Simulation summary

With DFT (PBE), we obtain for nickel an atomic volume of 10.9 Å3/atom. Measurements on it find a volume of 10.94 Å³/atom (diffraction).